Simulation summary

Na2Cd2AsP in P-4m2
functional: PBEsol
calculated band gap: 0.00 eV

TiAu4 in I4/m
functional: LDA
remark: doubtful: it includes the strain energy of another functional's geometry
formation energy: -0.33 eV per atom

Mg6MnAs2 in P-62m, P-62m order with 42% unlike pairs
functional: HSE06
remark: not the ground state; doubtful: it includes the strain energy of another functional's geometry
energy relative to the P-62m order with 50% unlike pairs: 18.07 meV/atom

TiPt8 in I4/mmm
functional: r2SCAN
volume: 15.2 Å³ per atom
experimental value: volume = 14.96 Å³/atom (diffraction)

NiAs-type ScTe, biaxially strained by -1.5% in the (10-10) plane
functional: SevenNet-0 (machine-learned potential)
volume: 25.4 Å³ per atom

PbSnO2 in Pmmn
functional: HSE06
calculated smallest direct gap: 0.884 eV
median energy of the optical transitions: 3.620 eV

Fe5B2Si in I4/mcm
functional: r2SCAN-L
density of states within about 0.4 eV of the Fermi level: 0.717 states/eV per atom
spin polarisation near the Fermi level: -39.57 %
largest spin moment on one atom: 2.333 μB

ZrScRu7 in Cm
functional: r2SCAN
calculated band gap: 0.00 eV